At the PBEsol level, BaPI (space group #9) ((100) biaxial strain, ε = -2.4%) shows a volume of 34.2 Å³/atom.
At the MACE-MPA-0 (machine-learned potential) level, LiGdOS (space group #129) shows a shear modulus (Hill average) of 30.48 GPa, a Young's modulus (Hill average) of 80.26 GPa, an elastic constant C11 of 174.9 GPa, an elastic constant C12 of 31.08 GPa, an elastic constant C13 of 38.69 GPa and an elastic constant C33 of 104.9 GPa.
According to PET-OMat-S (machine-learned potential), CaTi2O4 (space group Cmcm) (-1.6% uniaxial strain along [010]) has an energy relative to the unstrained cell of 1.707 meV/atom and a uniaxial stress, positive in tension of -3.215 GPa.
At the PET-OMat-S (machine-learned potential) level, Zr2CdP2 (space group #99) (pressurized to 10 GPa) shows a volume of 22.0 Å³/atom.
At the rev-vdW-DF2 level, CrPtTe4 (space group P2/m) shows a volume of 25.5 Å³/atom.
According to mBJ, MgCdGeSiO6 (space group #146) ((0001) biaxial strain, ε = +1.5%) has a hole mass (harmonic mean over directions) of 2.333 m_e.
According to GW (G0W0 from PBE), Cs2RbI3 (space group I4/mmm) (+3% uniaxial strain along [001]) has a computed smallest direct gap of 6.047 eV.
In experiments on MgLiBi (antifluorite type, F-43m), the band gap is 0.4 eV. According to HSE06, MgLiBi (space group #129) has a computed band gap of 0.00 eV.
At the PBE level, orthorhombic PbCl2 ((010) biaxial strain, ε = +1.5%) (remark: doubtful) shows a mean electron effective mass of 0.92 m_e.
At the PBE level, half-Heusler YPtSb ((001) biaxial strain, ε = -1%) shows an energy relative to the unstrained cell of 2.645 meV/atom and a mean in-plane stress, positive in tension of -1.761 GPa.
At the PBEsol level, Zn2GaIn3O8 (space group #166) shows a volume of 12.1 Å³/atom.
Measurements on MgTe (β, wurtzite, P63mc) find a static permittivity of 6.1. At the r2SCAN level, MgTe (space group F-43m) shows a static dielectric constant of 7.3.
At the EAM (force field) level, MoCoNi (space group #156) shows a lowest optical phonon at the zone centre (negative if imaginary) of 71.87 cm⁻¹.
At the PBE level, GaB2As3 (space group #44) ((001) biaxial strain, ε = +0.5%) shows a longest distance from B to its first shell of neighbours of 2.156 Å and a strain normal to the (001) plane of -0.303 %.
Measurements on Cu (Fm-3m) find a volume of 11.49 Å³/atom (180 K, diffraction). At the PBEsol level, fcc Cu shows a volume of 11.3 Å³/atom.
According to B3LYP, YIn2AlO6 (space group #146) (keeping the ScIn2AlO6 lattice) has a computed band gap of 4.90 eV.
According to PBEsol, NaCd3 (space group #221) has a density of 6.789 g/cm³, a mean distance to the nearest neighbour of 3.146 Å, a lattice constant a of 4.450 Å and a mean distance from the Cd site to its 12 nearest neighbours of 3.146 Å.
According to PBEsol, InAlSn2O6 (space group #146) ((0001) biaxial strain, ε = -1%) has a mean electron effective mass of 1.43 m_e.
At the HSE06@PBE level, Tl3Cl2I (space group #187) shows a computed band gap of 2.66 eV.
At the LDA level, MnCo2 (space group #164) (+2% uniaxial deformation along [1-100]) shows a computed band gap of 0.00 eV.
At the PET-MAD-S 1.6 (machine-learned potential) level, TaTi2Al6 (space group #21) (pressurized to 20 GPa) shows a volume of 14.2 Å³/atom.
At the PBEsol level, AuZnAl (space group F-43m) shows a lowest optical phonon at the zone centre (negative if imaginary) of 161.4 cm⁻¹.
At the r2SCAN level, HfNbN2 (space group #59) (remark: doubtful: it includes the strain energy of another functional's geometry) shows a formation energy of -1.65 eV/atom.
According to HSE06@PBE, BaSeO3 (space group #11) has a computed smallest direct gap of 5.128 eV.
According to HSE06@PBE, Cd2STe (space group P-4m2) has a computed smallest direct gap of 1.138 eV.
According to HSE06@PBE, a free-standing 2D crystal of GeBi2Te4 has an ionization energy of 5.33 eV.
Experiment gives MoAl5 (R-3c) a volume of 15.47 Å³/atom (diffraction). At the EAM (force field) level, MoAl5 (space group #167) (remark: doubtful: it relaxed to a cell whose proportions differ from the given one's by over 8%) shows a volume of 17.0 Å³/atom.
According to CHGNet 0.3.0 (machine-learned potential), a free-standing 2D crystal of GeS (+0.5% in-plane biaxial strain) (remark: without LO-TO splitting) has a highest zone-center phonon frequency of 224 cm-1.
At the SevenNet-l3i5 (machine-learned potential) level, ScIn3O6 (space group #8) shows a formation energy of -1.99 eV/atom.
According to PBEsol, NaZn2Ge2 (space group #139) (pressurized to 0.5 GPa) has a density of states within about 0.2 eV of the Fermi level of 0.190 states/eV per atom.
At the r2SCAN level, Y2ScGaN4 (space group #8) (keeping the Y2ScInN4 lattice) shows a mean distance to the nearest neighbour of 2.170 Å and a mean distance from the Ga site to its 6 nearest neighbours of 2.393 Å.
At the PBEsol level, MgCdZnSe3 (space group P3m1) shows a density of 4.756 g/cm³, a mean distance to the nearest neighbour of 2.515 Å, a lattice constant a of 4.160 Å, a lattice constant c of 10.23 Å and a mean distance from the Se site to its 4 nearest neighbours of 2.552 Å.